Computed values

PBEsol gives Cs$_2$CuBiCl$_6$ (space group No. 139) (in the Cs$_2$CuAuCl$_6$ lattice) a K$_0$ of 39 GPa. HSE06 gives Ir$_2$NiCuAl$_4$ (space group No. 38) a ΔH$_f$ of -0.81 eV atom⁻¹. r2SCAN+D3(BJ) predicts that C$_{10}$H$_{10}$Cl$_2$HgN$_6$O$_2$ (space group No. 2) (P = 3 GPa) has an atomic volume of 9.6 Å^3/atom. In experiments on C10H10Cl2HgN6O2 (P-1) at ambient pressure, the volume is 11.54 Å³/atom (298 K, diffraction). WC predicts that Ga2AlAs2Sb (space group P3m1) has a ΔH$_f$ of -0.25 eV atom⁻¹. PBEsol gives Pb$_2$Cd$_3$Se$_3$Te$_2$ (space group No. 160) a harmonic average of the effective mass of holes over crystal directions of 0.537 m_e. mTASK gives SrFe$_2$O$_6$ (space group No. 162) (remark: not the ground state) a largest on-site spin moment of 2.904 μB. MS0 predicts that CdRhF$_6$ (space group No. 148) (remark: doubtful: it includes the strain energy of another functional's geometry) has a ΔH$_f$ of -1.83 eV atom⁻¹. r2SCAN+rVV10 gives C$_5$H$_4$F$_2$OS$_2$ (space group No. 15) (biaxially strained by +1% in the (100) plane) an atomic volume of 12.7 Å^3/atom.